Simulation summary

Calculations on V3Cr3Si2 in R32, #155 with SCAN (remark: doubtful: it includes the strain energy of another functional's geometry) yield an alloy formation enthalpy from the Pm-3n parent compounds V3Si and Cr3Si of -57.26 meV per atom.
With PET-OMat-S (machine-learned potential), we obtain for K4Na2Al2As3P in Cm, #8 an aggregate shear-wave velocity VS of 2.395 km s⁻¹ and a ΘD (elastic) of 261.4 K.
Calculations on a two-dimensional crystal of In3GaTe2Se2 in Cm, #8 (1L) with PBE+D3(BJ) yield an electron band mass of 0.18 m_0.
Calculations on a P atom occupying a Se lattice site (site 1 of 2) in Pt2SSe2Te in Pm, #6 (1/8 substitution) with PBE+D3(BJ) yield a lattice parameter a of 4.887 angstrom, a unit-cell parameter b of 3.787 angstrom, a cell parameter along the c axis of 6.553 angstrom, a doped-site bond distance d_avg, averaged over the 3 nearest neighbours of 2.442 angstrom and a relative change in mean atomic volume of -1.181 %.
With GGA-PBE, we obtain for a neutral Zn monovacancy in B2 MnZn in Pm-3m, #221 (supercell of 32 atoms, under zinc-rich conditions) a defect formation energy of 1.33 eV.
With HSE06@PBE, we obtain for a chalcopyrite zinc silicon phosphide(110) slab (7.6 Å thick layer) a theoretical direct band gap of 1.822 eV. Experimentally, bulk ZnSiP2 (chalcopyrite, I-42d) has a smallest direct gap of 2.96 eV (298 K, at Gamma).
With HSE06, we obtain for rock-salt GaN in Fm-3m a theoretical widest band gap in the vicinity of the Fermi level of 1.674 eV and a theoretical ε(lowest unoccupied) − ε(highest occupied) of 1.674 eV. When GaN (adamantine) is measured, the band gap is 3.4 eV (300 K).
Calculations on Ga6AlInP8 in Pm, #6 with RPBE yield a formation energy of -0.42 eV atom⁻¹.
With GGA-PBE, we obtain for a neutral Se monovacancy (next to 3 Mo) in WMoSe4 in P-6m2, #187 (24-atom cell, μi = μi(pure element)) (remark: doubtful: it includes the strain energy of another functional's geometry) a defect formation energy of 2.59 eV.
With GGA-PBE, we obtain for nickel (Ni) an atomic volume of 10.9 Å3/atom. Experimentally, Ni (Fm-3m) has a volume of 10.94 Å³/atom (293 K, diffraction).
Calculations on a two-dimensional crystal of BiSbSe2Te in R3m, #160 (2 ML) with HSE03 (remark: doubtful: the run may have ended in a false, metastable or unconverged electronic or spin state) yield an ionization potential of 5.60 eV.
With GGA-PBE, we obtain for Lu3TaO7 in C2221, #20 (remark: doubtful: it includes the strain energy of another functional's geometry) a formation energy of -3.31 eV atom⁻¹.
Calculations on a PaPt3(0001) slab in P63/mmc, #194 (5.0 Å thick layer) with r2SCAN+SOC (remark: doubtful: it includes the strain energy of another functional's geometry) yield a surface energy γ of 1.44 J m⁻².
Calculations on a neutral N vacancy (site 1 of 3) in Sc4InN5 in R-3m (30-atom cell, from the pure elements) with LDA (remark: doubtful: it includes the strain energy of another functional's geometry) yield a defect formation energy of 3.94 eV.
With GGA-PBEsol, we obtain for a VNbSe4(100) slab in Cmmm, #65 (13.0 Å thick layer) (remark: doubtful) a net spin moment of 0.12 Bohr magnetons per atom.
With GGA-PBEsol, we obtain for an InAlSb2(11-20) slab in P3m1, #156 (6.7 Å thick layer) an ionization potential of 4.98 eV.
With r²SCAN, we obtain for a GeSi3(010) slab in Imm2, #44 (H-passivated thin film, t = 12.8 Å) a theoretical Eg of 0.81 eV.
With GGA-PBEsol, we obtain for a Si atom occupying a Sb lattice site (site 1 of 2) in a sheet of GST124 (GeSb2Te4) (1/8 substitution) a lattice parameter a of 4.154 angstrom, a vertical distance between the top and bottom atoms of 11.00 angstrom, a doped-site bond distance d_avg, averaged over the 6 nearest neighbours of 2.905 angstrom and a relative change in area per atom of -1.701 %.
Calculations on Fe2Co5 in C2/m, #12 with PET-OMat-S (machine-learned potential) yield a lowest zone-centre optic mode frequency (negative when imaginary) of 116.3 1/cm.
With LDA, we obtain for a neutral N monovacancy (next to 2 Mo and 4 Ti) in Ti4MoN5 in C2/m, #12 (30-atom cell, μi = μi(pure element)) (remark: doubtful: it includes the strain energy of another functional's geometry) a defect formation energy of 2.72 eV.
Calculations on a rutile germania(001) slab (5.8 Å thick layer) with HSE06@PBE yield an electron affinity χ of 5.51 eV.
Calculations on the (110) facet of tetrataenite (FeNi) (7.0 Å thick layer) with MACE-MPA-0 (machine-learned potential) yield a surface energy γ of 2.57 J m⁻².
With GGA-PBEsol, we obtain for a Ge atom occupying an In lattice site in indium bismuthide (InBi) in P4/nmm, #129 (doped with 6.25% germanium) an electronic DOS in a window of about ±0.4 eV centered on the Fermi energy of 0.362 states/eV per atom.
With LDA, we obtain for a Ge atom occupying a B lattice site (site 3 of 5) in GaB5P3As3 in P3m1, #156 (1/15 substitution) an electronic DOS in a window of about ±0.4 eV centered on the Fermi energy of 0.138 states/eV per atom.